Computed values

With isotropic Eliashberg theory in r2SCAN, we obtain for Co3Be4B2 in P-62m (spin-orbit: if heavy) a superconducting temperature by isotropic Eliashberg theory in r2SCAN, with any correction for spin-orbit coupling of 0.0 K.

Calculations on Nb3Sb2Te5 in I-43m with r2SCAN+rVV10 yield a bulk modulus of 102 GPa.

With r²SCAN, we obtain for the (001) surface of Ba2Hg3S2 in P4/nmm a surface energy of 0.1 J/m².

With r²SCAN, we obtain for Mn2Ni8Ga3Al2Si in P4mm a volume of 12 Å³ per atom.

Calculations on ordered Hf0.25Ti0.75O2(112) surface in P-4m2 with r2SCAN+rVV10 yield a surface energy of 1.2 J/m².

With r²SCAN, we obtain for ScMo2C2H(105) surface in Imm2 a surface energy of 1.8 J/m².

With r2SCAN with spin-orbit coupling, we obtain for PbPtO2 in Imma an inversion energy by r2SCAN (negative if inverted) of 0.08 eV.

With r2SCAN, for one domain at 0 K, we obtain for ScAlCTe in Pna2_1 a size of the longitudinal piezoelectric coefficient d along c of 6.5 pC/N.

Experiment gives GaN (2H, P63mc) a band gap of 3.39 eV (300 K). With r²SCAN, we obtain for 4H-GaN in P63mc a computed least direct gap of 2.26 eV.

Calculations on Ti2NbSi in Cmcm with r²SCAN yield a density of 5.52 g/cm³, an energy above competing phases of 26 meV/atom, a cohesive energy of 5.63 eV/atom and a states at Fermi level of 0.67 per eV per atom.

Calculations on SbBr4 in P-43m (element: Sb) with r²SCAN yield a mean screening shift of Sb 3d5/2 of -0.09 eV.

Calculations on PbPt6O8(110) surface in Pm-3 with r²SCAN yield a surface energy of 1.3 J/m².

Calculations on Cu3ZnPo4 in I-42m with r2SCAN+rVV10 yield a shear modulus of 5 GPa and a Young's modulus of 13 GPa.

Calculations on Tl4PdI6(211) surface in P4/mnc with r2SCAN+rVV10 yield a surface energy of 0.2 J/m².

Calculations on ScTaIr2BiSb in I-4 (gap: HSE06, wavelength: 365, period: 100, width: 30, height: 150) with an index that was given by hand (remark: with an index that was given by hand) yield a wire-grid extinction ratio at 365 nm of 65.4 dB, a wire-grid transmittance at 365 nm of 58 %, a film's refractive index n at 365 nm of 3.98 and a film's extinction coefficient k at 365 nm of 2.42.

Calculations on CsTlZnSiTe4 in C2/c with HSE06 yield a computed band gap of 1.7 eV.

Calculations on ThTe2O6 in Pbcn with G0W0 with spin-orbit coupling yield a computed band gap of 4.5 eV.

Calculations on ThRu4Sb2As10 in C2/m with r²SCAN yield a bulk modulus of 131 GPa.

Calculations on Ga2Si2As2TeSe in P3m1 with r²SCAN yield an electronic permittivity by r2SCAN of 9.07.

With r²SCAN, we obtain for In4Ga3N7 in P3_1 (temperature: 300, grain: 20) a lattice thermal conductivity in its best direction at 300 K by the Boltzmann equation in r2SCAN of 37.83 W/(m K), a mean lattice thermal conductivity with one isotope of each element at 300 K by the Boltzmann equation in r2SCAN of 37.83 W/(m K), a share of the heat-carrying phonons' scattering that is by four-phonon collisions at 300 K by the Boltzmann equation in r2SCAN of 3.0 %, a free path beyond which half of the heat is carried at 300 K by the Boltzmann equation in r2SCAN of 409.1 nm, a lattice thermal conductivity along a at 300 K by the Boltzmann equation in r2SCAN of 36.96 W/(m K) and a lattice thermal conductivity along b at 300 K by the Boltzmann equation in r2SCAN of 36.96 W/(m K).

Calculations on BaMgHgSb2 in Pnma (temperature: 600, bands: hse06, carriers: holes, doping: 19) with phonons at Γ and the response to a field (r2SCAN+rVV10) yield a static permittivity, as AMSET was given it of 30.1 and a polar phonon's effective energy of 11 meV.

Experimentally, Zr2N2S (P63/mmc) has an optical gap of 2.9 eV (film, nanostructure, 99 nm, ellipsometry). With HSE06, we obtain for alpha-Zr2N2S a computed least direct gap of 2.59 eV, a computed band gap with spin-orbit coupling of 1.41 eV, a density of 5.59 g/cm³ and an energy above competing phases of 13 meV/atom.

With GGA-PBEsol, we obtain for BaAu5 in P6/mmm a formation energy of -0.4 eV per atom.

With HSE06+D3, we obtain for SrSnAs2 in I-42d a net magnetic moment of 0.0 μB per atom.

With r²SCAN, we obtain for Sr2AgHg2V3O12 in I41/acd a formation energy of -2.2 eV per atom.

With r2SCAN+rVV10, we obtain for ordered In1.25Ga0.75Te5 in I-4 a volume of 33 Å³ per atom.

Calculations on Ag2BeSiTe4(102) surface in I-42m with r²SCAN yield an ionization potential of 5.2 eV.

Calculations on Sc2ZrAs2Se in Immm (spin-orbit: if heavy) with phonons alone in r2SCAN, at 300 K yield a phonon-limited resistivity at 300 K of 27.24 μΩ cm and a mean free path of electrons at 300 K in r2SCAN, with any correction for spin-orbit coupling of 5.5 nm.

With r²SCAN, we obtain for LuOF in F-43m (temperature: 300, grain: 20) a lattice thermal conductivity in its best direction at 300 K by the Boltzmann equation in r2SCAN of 11.54 W/(m K), a mean lattice thermal conductivity with one isotope of each element at 300 K by the Boltzmann equation in r2SCAN of 11.54 W/(m K), a share of the heat-carrying phonons' scattering that is by four-phonon collisions at 300 K by the Boltzmann equation in r2SCAN of 5.0 %, a free path beyond which half of the heat is carried at 300 K by the Boltzmann equation in r2SCAN of 18.5 nm, a lattice thermal conductivity along a at 300 K by the Boltzmann equation in r2SCAN of 11.54 W/(m K) and a lattice thermal conductivity along b at 300 K by the Boltzmann equation in r2SCAN of 11.54 W/(m K).

Calculations on Ga4O3(AsO4)2 in P1 with r2SCAN+D4 yield a shear modulus of 28 GPa and a Young's modulus of 65 GPa.

With r2SCAN+rVV10, we obtain for Li2GeSe3 in Cmc2_1 a computed band gap of 0.9 eV.

Calculations on Cs2ZnSiTe4 in C2/c (temperature: 300) with Boltzmann equation in PET-MAD, on a structure that the potential relaxed and DFT didn't yield a mean lattice thermal conductivity at 300 K by the Boltzmann equation in a learned potential of 0.36 W/(m K), a lattice thermal conductivity in its best direction at 300 K by the Boltzmann equation in a learned potential of 0.42 W/(m K), a lattice thermal conductivity in its worst direction at 300 K by the Boltzmann equation in a learned potential of 0.25 W/(m K), a ratio of the best direction's lattice thermal conductivity to the worst's at 300 K by the Boltzmann equation in a learned potential of 1.63, a mean lattice thermal conductivity with one isotope of each element at 300 K by the Boltzmann equation in a learned potential of 0.36 W/(m K) and a mean width of the phonons, as a share of their frequency, at 300 K by the Boltzmann equation in a learned potential of 3.52 %.